Calculated properties

C1 Ge3 Mo2 Sn2 (space group Pmm2, orthorhombic)
functional: PBEsol+DMFT
maximum long-time d-shell magnetic moment in the paramagnetic phase: 0.406 μB
largest instantaneous d-shell magnetic moment: 1.869 μB
ratio of the quasiparticle effective mass to the band mass: 1.182

Mo₂InGaO₆ (molybdenum indium gallium oxide) (space group Pm, monoclinic)
functional: PBEsol
atomic volume: 12.9 Å3/atom

W8Al3Ga (space group Immm)
functional: PBEsol
remark: doubtful: the average over energy may be far from the value at the Fermi level itself, and can even change the other way
N(E) within ~0.4 eV of EF: 0.636 states/eV per atom

intermetallic SrPdAg₄ (space group F4̄3m, cubic)
functional: PBEsol
atomic volume: 19.4 Å3/atom

Ca₂Ta₂O₇ (calcium tantalum oxide) (space group C2/m, monoclinic)
functional: PET-OMAD-S (machine-learned potential)
orientation-averaged phonon thermal conductivity at 300 K: 4.297 W/m·K
orientation-averaged phonon thermal conductivity at 300 K for isotopically pure material: 4.304 W/m·K

Ta₂NbMoP₄ (tantalum niobium molybdenum phosphide) (space group P3m1, trigonal)
functional: PET-MAD-S 1.6 (machine-learned potential)
formation energy: -0.94 eV/atom

GaAl₂P₃ (gallium aluminum phosphide) (space group P3m1, trigonal), -1.6% uniaxial strain along [0001]
functional: DD-r2SCANH
calculated bandgap energy: 2.28 eV

HfZrS3Te (space group P3m1), +0.75% biaxial strain in the (0001) plane
functional: optB88-vdW
N(E) within ~0.2 eV of EF: 0.209 states/eV per atom
strain energy per atom: 1.069 meV/atom
half-trace of the in-plane stress tensor (compression negative): 0.984 GPa

HfZr₂VN₄ (hafnium zirconium vanadium nitride) (space group Pmmm, orthorhombic)
functional: GAM
N(E) within ~0.2 eV of EF: 0.368 states/eV per atom
spin polarisation of the electronic states near the Fermi level: 19.75 %
maximum atom-resolved spin moment: 1.936 μB

As1 In1 Li2 S4 (space group I4̄2m, tetragonal)
functional: r2SCAN
formation energy: -0.73 eV/atom

intermetallic Ag₂Zn (space group I4/mmm, tetragonal), -1.2% biaxial strain in the (100) plane
functional: LAK
N(E) within ~0.2 eV of EF: 0.268 states/eV per atom
Fermi-surface average of vF: 11.95 10⁵ m/s

B1 C1 Na1 (space group P6₃/mmc, hexagonal)
functional: PBEsol
remark: doubtful
static dielectric constant ε0: 11.8

Ba5 S2 Se4 Sr1 (space group C2/m, monoclinic)
functional: MACE-MPA-0+D3(BJ) (machine-learned potential)
bulk modulus: 43 GPa

Ga2Al3N5 (space group R3m), -1.2% biaxial strain in the (0001) plane
functional: evGW0@r2SCAN
calculated smallest direct gap: 4.720 eV
measured: Ga2Al3N5 (alloy, P63mc): band gap 5.0 eV (film, 10 K, band-edge photoluminescence peak)

Al4Se3S3 (space group P1)
functional: HSE06
calculated bandgap energy: 3.17 eV

AlB2N3 (space group Cmc21)
functional: PBEsol
frequency of the lowest Γ-point optical mode (negative values denote imaginary frequencies): 208.9 cm^-1
orientation-averaged phonon thermal conductivity at 300 K: 118.5 W/m·K
orientation-averaged phonon thermal conductivity at 300 K for isotopically pure material: 124.2 W/m·K

Sr₃Si₅ (strontium silicide) (space group P6̄2m, hexagonal)
functional: HSE06
remark: without LO-TO splitting
highest Γ-point phonon frequency: 456 cm^-1

Ag2 Hg1 O4 Si1 (space group Pmn2₁, orthorhombic)
functional: PBEsol
atomic volume: 14.0 Å3/atom

AlVO₄ (aluminum vanadium oxide) (space group C2/m, monoclinic)
functional: PBEsol
remark: doubtful: two programs disagree under PBEsol
mh* (harmonic average over directions): 4.065 m_0

Al3 Ga1 P3 Sb1 (space group Cm, monoclinic), -3% uniaxial strain along [010]
functional: HISS
calculated bandgap energy: 1.10 eV

Mg2 S3 Te2 Zn3 (space group R3m, rhombohedral)
functional: optB86b-vdW
calculated bandgap energy: 0.28 eV

Al1 Ga3 P1 Sb3 (space group R3m, rhombohedral)
functional: PBEsol
θD^el: 280.8 K

zinc-blende AlAs (space group F-43m)
functional: LDA
atomic volume: 22.4 Å3/atom
measured: volume 22.67 Å³/atom (diffraction)

intermetallic RuCuAl₂ (space group P6₃mc, hexagonal)
functional: MACE-MPA-0 (machine-learned potential)
atomic volume: 14.6 Å3/atom

CaF2 (space group P-62m)
functional: LDA
calculated smallest direct gap: 7.022 eV
measured: CaF2 (Fm-3m): smallest direct gap 12.1 eV (far-UV reflectance)

NbTaMo4 (space group Cmmm)
functional: SevenNet-l3i5 (machine-learned potential)
G_Hill: 44.59 GPa
VRH Young's modulus: 125.5 GPa
Hill-averaged Poisson ratio: 0.408
vL (polycrystal): 5.112 km s⁻¹
polycrystalline transverse sound velocity: 2.017 km s⁻¹
θD^el: 266.7 K

Si2N2O (space group Cmc21), +2.25% shear strain between [001] and [100]
functional: r2SCAN
static dielectric constant ε0: 5.9
measured: unstrained Si2N2O (Cmc21): static permittivity 6.17 (dielectric measurement at 1 MHz)

D019 Fe3Ga (space group P63/mmc), +1.6% uniaxial strain along [0001]
functional: PBEsol
cell length a: 5.077 angstrom
cell parameter along the c axis: 4.178 angstrom
volumetric mass density: 8.448 g/cm3
mean NN distance: 2.464 angstrom
minimum distance from Fe to its nearest neighbors: 2.439 angstrom
longest Fe–neighbour distance in the first coordination sphere: 2.639 angstrom

InSnSb (indium tin antimonide) (space group F4̄3m, cubic), on the lattice of AgSnSb
functional: OFR2
N(E) within ~0.2 eV of EF: 0.575 states/eV per atom
Fermi-surface average of vF: 11.45 10⁵ m/s

CsPdCl3 (space group C2/m), on the lattice of CsPdBr3
functional: HSE06
remark: without LO-TO splitting
highest Γ-point phonon frequency: 338 cm^-1

ZnGeO3 (space group R-3), on the lattice of ZnSnO3
functional: QSGW
calculated smallest direct gap: 4.126 eV

ordered Mg₀.₅Zn₀.₅Se (space group R3m, rhombohedral), +1.5% biaxial strain in the (0001) plane
functional: r2SCAN
orientation-averaged phonon thermal conductivity at 300 K: 11.73 W/m·K
κ_lat ⊥ c at 300 K: 12.17 W/m·K
c-axis phonon thermal conductivity κph at T = 300 K: 10.86 W/m·K
orientation-averaged phonon thermal conductivity at 300 K for isotopically pure material: 12.42 W/m·K